Calculated properties

At the PBE0@PBE level, an isolated sheet of Bi2 Ge1 Te4 shows an electron affinity of 3.73 eV.
According to GW (G₀W₀@PBE), MgGeO3 (space group P4mm) has a calculated smallest direct gap of 4.364 eV. In the lab, MgGeO3 (Pbca) shows an optical gap of 5.68 eV (polycrystal, 295 K, diffuse reflectance).
According to DFT (PBEsol), MnRu3 (space group P4/mmm) (remark: doubtful) has a density of states within about 0.2 eV of the Fermi level of 1.286 states/eV per atom and a mean Fermi velocity of 4.338 10⁵ m/s.
According to DFT (PBE), bridgmanite (magnesium metasilicate) (space group Pnma) (remark: doubtful: it includes the strain energy of another functional's geometry) has a formation energy of -2.54 eV/atom. Experimentally, it has a formation enthalpy of -2.9955 eV/atom (perovskite, 298.15 K).
According to LAK, delta-WN (space group P-6m2) has a density of states within about 0.2 eV of the Fermi level of 0.519 states/eV per atom and a mean Fermi velocity of 7.038 10⁵ m/s.
According to DFT (PBEsol), tetragonal ordered Mg0.2Zn0.8O (space group I-4m2) ((110) biaxial strain, ε = +2%) has a hole mass (harmonic mean over directions) of 0.534 m_e, an energy relative to the unstrained cell of 2.642 meV/atom and a mean in-plane stress, positive in tension of 1.777 GPa.
According to GFN1-xTB (tight binding), orthorhombic ordered AlP0.25As0.75 (space group Amm2) (remark: without LO-TO splitting) has a highest zone-center phonon of 392 cm-1.
According to DFT (PBEsol), RuNiSi2 (space group P21) has a shortest distance from Ni to its first shell of neighbours of 2.353 Å and a longest distance from Ni to its first shell of neighbours of 2.881 Å.
According to DFT (PBE), an isolated sheet of HfO2 (hafnium oxide) (under an in-plane biaxial strain of +2.4%) has a lowest optical phonon at the zone centre (negative if imaginary) of 226.7 cm⁻¹.
According to rev-vdW-DF2, rhombohedral CdCl2 (cadmium chloride) (space group R-3m) has a lowest optical phonon at the zone centre (negative if imaginary) of 127.8 cm⁻¹.
According to PBE+D3(BJ), 1T-tin diselenide (remark: doubtful) has a volume of 25.5 Å³/atom. Experimentally, it has a volume of 25.74 Å³/atom (diffraction).
At the DFT (PBEsol) level, orthorhombic C2 Mo3 N2 Nb1 (space group Pmm2) shows a formation energy of -0.63 eV/atom.
According to MACE-MPA-0 (machine-learned potential), In3O4 (space group Fd-3m) has a bulk modulus of 110 GPa.
At the DFT (PBEsol) level, orthorhombic S4 Sn1 Ti1 (space group Imma) ((001) biaxial strain, ε = -1.5%) shows a volume of 21.2 Å³/atom.
According to DFT (PBEsol), monoclinic Cd2As2O7 (cadmium pyroarsenate) (space group C2/m) (at the lattice parameters of Mg2As2O7) has an electron effective mass of 0.31 m_e.
According to DFT (PBEsol), rhombohedral C1 N1 Nb1 Ti1 (space group R3m) has a resistivity times mean free path, ρλ (in the basal plane) of 7.255 10⁻¹⁶ Ω m² and a resistivity times mean free path, ρλ (along c) of 12.73 10⁻¹⁶ Ω m².
According to Stillinger-Weber (force field), CdHg2Zn5Te8 (space group Pm) has a volume of 30.3 Å³/atom.
According to DFT (PBE), orthorhombic Cd1 Hg1 S1 Te1 (space group Pmm2) ((001) biaxial strain, ε = -1%) has a volume of 31.0 Å³/atom.
According to DFT-LDA, rock-salt TiN (space group Fm-3m) has a volume of 9.1 Å³/atom. Experimentally, TiN (Fm-3m) has a volume of 9.51 Å³/atom (diffraction).
According to GFN1-xTB (tight binding), trigonal Mo3 S3 Se5 W1 (space group P3m1) ((0001) biaxial strain, ε = +1.5%) has a hole mass (harmonic mean over directions) of 1.156 m_e, an energy relative to the unstrained cell of 4.499 meV/atom and a mean in-plane stress, positive in tension of 2.509 GPa.
At the DFT (PBE) level, PbSi2 (space group C2/m) (-1.6% biaxial strain in the (001) plane) shows a density of states within about 0.2 eV of the Fermi level of 0.121 states/eV per atom, an energy relative to the unstrained cell of 4.505 meV/atom and a mean in-plane stress, positive in tension of -1.664 GPa.
At the PET-OMAD-S (machine-learned potential) level, NbZrTi2Si4 (space group Pmmm) (+0.8% uniaxial strain along [001]) shows a volume of 15.5 Å³/atom.
According to DFT-LDA, orthorhombic Al3 Cd5 (space group Amm2) ((001) biaxial strain, ε = -0.5%) has a density of states within about 0.2 eV of the Fermi level of 0.358 states/eV per atom.
According to DFT (PBEsol), orthorhombic Al2 Ga1 N3 (space group Pmmn) has a density of 5.294 g/cm³, a mean distance to the nearest neighbour of 2.033 Å, a lattice constant a of 2.904 Å, a lattice constant b of 4.102 Å, a lattice constant c of 8.728 Å and a mean distance from the Ga site to its 6 nearest neighbours of 2.086 Å.
At the PET-OMat-S+D3(BJ) (machine-learned potential) level, monoclinic Ga1 N8 Sc1 Y6 (space group C2/m) shows a shear modulus (Hill average) of 103.2 GPa, a Young's modulus (Hill average) of 256.3 GPa, a Poisson's ratio (Hill average) of 0.242, a longitudinal speed of sound in a polycrystal of 7.184 km/s, a transverse speed of sound in a polycrystal of 4.189 km/s and an elastic Debye temperature of 582.1 K.
According to DFT (PBEsol), monoclinic Mg2 O3 Zn1 (space group C2/m) ((001) biaxial strain, ε = -2%) has a volume of 9.2 Å³/atom.
At the SevenNet-l3i5 (machine-learned potential) level, rhombohedral ordered CdS0.5Se0.5 (space group R3m) ((0001) biaxial strain, ε = +1%) shows an energy relative to the unstrained cell of 1.400 meV/atom and a mean in-plane stress, positive in tension of 0.797 GPa.
According to GFN1-xTB (tight binding), wurtzite BeSe (space group P63mc) (-1.5% biaxial strain in the (0001) plane) has an energy relative to the unstrained cell of 5.709 meV/atom and a mean in-plane stress, positive in tension of -3.687 GPa.
At the PET-OMat-S (machine-learned potential) level, trigonal C2 Ge1 Pb3 (space group P3m1) shows a lowest optical phonon at the zone centre (negative if imaginary) of 32.51 cm⁻¹.
At the WC level, tetragonal Bi1 Nb1 O6 Sr2 (space group P4/mmm) (remark: doubtful: it includes the strain energy of another functional's geometry) shows a formation energy of -2.32 eV/atom.
According to MACE-MPA-0 (machine-learned potential), hexagonal Al1 C1 In1 O1 (space group P63mc) has a shear modulus (Hill average) of 66.12 GPa, a Young's modulus (Hill average) of 174.6 GPa, an elastic constant C11 of 271.5 GPa, an elastic constant C12 of 116.1 GPa, an elastic constant C13 of 93.64 GPa and an elastic constant C33 of 305.2 GPa.
At the PET-OMAD-S (machine-learned potential) level, B2 PtAl (space group Pm-3m) (-0.75% biaxial strain in the (001) plane) (remark: without LO-TO splitting) shows a highest zone-center phonon of 229 cm-1.